First-principles data

PBEsol gives K₂PdS₂ (space group Cmc2₁, orthorhombic) (remark: without LO-TO splitting) a maximum zone-center phonon frequency (no LO-TO splitting) of 327 cm^-1.
r²SCAN gives CdZn3SeTe3 (space group Amm2) (+1% biaxial strain in the (010) plane) (remark: without LO-TO splitting) a maximum zone-center phonon frequency (no LO-TO splitting) of 190 cm^-1.
PBEsol predicts that MgYNO (space group Pmc2₁, orthorhombic) (remark: without LO-TO splitting) has a maximum zone-center phonon frequency (no LO-TO splitting) of 527 cm^-1.
r²SCAN gives Mg₂SeTe (space group P3m1, trigonal) (remark: without LO-TO splitting) a maximum zone-center phonon frequency (no LO-TO splitting) of 296 cm^-1.
PET-OMAD-S (machine-learned potential) predicts that CdBePH (space group P3m1, trigonal) (remark: without LO-TO splitting) has a maximum zone-center phonon frequency (no LO-TO splitting) of 1323 cm^-1.
SevenNet-0 (machine-learned potential) gives CaLu₂AlO (space group P4/mmm, tetragonal) (remark: without LO-TO splitting) a maximum zone-center phonon frequency (no LO-TO splitting) of 304 cm^-1.
In experiments on unstrained CdTe (F-43m), the highest zone-centre phonon is 141 cm⁻¹ (Raman scattering). PET-MAD-S 1.6 (machine-learned potential) predicts that cinnabar-type cadmium telluride (+2.4% (101̄0) biaxial strain) (remark: without LO-TO splitting) has a maximum zone-center phonon frequency (no LO-TO splitting) of 147 cm^-1.
r²SCAN gives InPO4 (space group I-4) (remark: without LO-TO splitting) a maximum zone-center phonon frequency (no LO-TO splitting) of 1036 cm^-1.